Calculated properties

Within DFT-HSE06, the (010) orthorhombic NiW2B2 surface (Immm) (film thickness 4.5 Å) (remark: doubtful: it includes the strain energy of another functional's geometry) is found to have a specific surface energy of 3.25 J m-2.
Within DFT-r2SCAN, a neutral vacancy on the chlorine sublattice in trigonal VInMgCl6 (P312) (27-atom host supercell) is found to have a density of electronic states g(E) within roughly 0.4 eV on either side of the Fermi level of 0.202 states/eV per atom, a spin polarization near the Fermi level of 99.04 %, a net spin magnetic moment per cell of 7 μ_B and a maximum local spin moment of 2.166 μ_B.
Within DD-RSH-CAM, Sb substituting for Ca in Ca2Al2O5 (Ima2) (1 in 8) (remark: doubtful: the result may have an error that comes from the set-up or the analysis) is found to have a maximum local spin moment of 0.159 μ_B.
Within LDA+SOC, tetragonal Al4CuCoRu2 (P4mm) is found to have a computed E_gap of 0.00 eV.
the (001) monoclinic HgNa2F4 surface (C2/m) (film thickness 15.3 Å) was studied in DFT-PBEsol, where its conduction band minimum below the vacuum level equals 4.06 eV.
Within rVV10, monoclinic Mo2Se3Te (C2/m) is found to have a computed E_g (direct) of 1.053 eV. When Mo2Se3Te (alloy, P63/mmc) is measured, the optical gap is 1.42 eV (1 layer, photoluminescence peak).
Within rev-vdW-DF2, an atomically thin sheet of monoclinic PtHf3S4Te4 (P2/m) (N = 2 layers) is found to have a density of electronic states g(E) within roughly 0.2 eV on either side of the Fermi level of 0.288 states/eV per atom.
Indium substituting for strontium in orthorhombic Cu3Sr2O5 (Cmmm) (1 of 8 replaced) was studied in optB88-vdW (remark: doubtful: it includes the strain energy of another functional's geometry), where its substitutional energy equals 3.88 eV.
Cobalt substituting for silver in CuAl2-type In2Ag (1 of 8 replaced) was studied in DFT-r2SCAN, where its doped-site bond distance d_avg, averaged over the 10 nearest neighbours equals 2.777 Å and its relative change in volume per atom equals -2.821 %.
The (110) surface of BaYNO (Pca21) (10.9 Å film) was studied in DFT-PBEsol, where its IP equals 2.25 eV.
Within PET-MAD-S 1.6 (machine-learned potential), ScSn2Ge (Cmcm) (remark: doubtful: the cell and its end members may not have kept one structure) is found to have a mixing energy relative to ScGe3 and ScSn3 in the P63/mmc structure of -70.99 meV/atom.
orthorhombic RuHfSi (Pnma) was studied in mBEEF, where its computed E_gap equals 0.00 eV.
Within DFT (LDA), Au substituting for Ru in ScRuAl5 (P4/mmm) (1 in 4) (remark: doubtful: it includes the strain energy of another functional's geometry) is found to have a substitutional energy of 0.57 eV.
Within DFT-HSE06, hexagonal Cu3Rh3Ir (P63/m) is found to have a density of electronic states g(E) within roughly 0.4 eV on either side of the Fermi level of 0.673 states/eV per atom.
the (110) tetragonal NiLaCa2 surface (P4mm) (film thickness 5.0 Å) was studied in PBEsol+DMFT, where its maximum dynamically screened moment of a d shell in the paramagnetic state equals 0.049 μ_B, its maximum short-time (τ = 0) d-shell moment equals 0.980 μ_B and its quasiparticle mass enhancement 1/Z equals 1.053.
Mg6TiO8 (Fm-3m) was studied in MACE-MPA-0+D3(BJ) (machine-learned potential), where its VRH shear modulus G equals 102.4 GPa, its E_VRH equals 250.7 GPa, its second-order elastic constant C11 equals 262.9 GPa, its second-order elastic constant C12 equals 95.41 GPa, its second-order elastic constant C44 equals 117.2 GPa and its ν (Hill average) equals 0.224.